r²SCAN+rVV10 and r²SCAN predicts that hexagonal Rb2Se2 in P-62m has a wavenumber of the most intense infrared band of 112 1/cm, an IIR of the strongest band of 66.6 km/mol, a total infrared intensity of 169 km/mol and a highest polar LO phonon frequency of 137 1/cm. DFT (r2SCAN) gives TlPO4 in Cmcm (at 600 K) a third- to second-order force ratio F3/F2 in percent at classical thermal displacements of 19, a percent of heat-carrying phonon scattering due to four-phonon processes of 31 and a percentage contribution of tunneling to thermal conductivity of 23. r²SCAN+rVV10 predicts that rhombohedral Sb2Se2S in R3m (remark: without LO-TO splitting) has a highest phonon wavenumber at q = 0 (without LO–TO splitting) of 256 1/cm. Experimentally, CaPtSi3 (I4mm) has a superconducting temperature of 2.3 K (from the heat capacity's onset, on a polycrystal with impurity phases). DFT (r2SCAN) gives CaPtSi3 in I4mm an electron–phonon mass-enhancement parameter λ of 0.51, a partial λ of the lowest three phonon branches relative to λ_tot of 27 %, a superconducting transition temperature of 1.7 K, a Tc (anisotropic) of 1.8 K, a superconducting transition temperature from the McMillan formula of 2.0 K and a superconducting transition temperature from the Allen–Dynes formula of 2.0 K. DFT (r2SCAN) gives orthorhombic GaPtY in Pnma an average second-order on-site IFC of Y atoms of 103 N/m, an average second-order on-site IFC of Pt atoms of 109 N/m and an average second-order on-site IFC of Ga atoms of 113 N/m. DFT (r2SCAN) predicts that rhombohedral lithium nitrate in R-3c has a cv at 298 K of 1.14 J/g·K. r²SCAN+U+rVV10 predicts that CrF4 in C2/c (at 300 K) has a median free path of the heat carriers of 10 nm, a median vg of heat-carrying phonons of 2.4 km s⁻¹ and a median relaxation time of heat-carrying phonons of 3.2 ps. r²SCAN+rVV10 predicts that Sr3SbN in P63/mmc has an average vibrational frequency of the strontium atoms of 121 1/cm, an average vibrational frequency of the antimony atoms of 79 1/cm and an average vibrational frequency of the nitrogen atoms of 385 1/cm.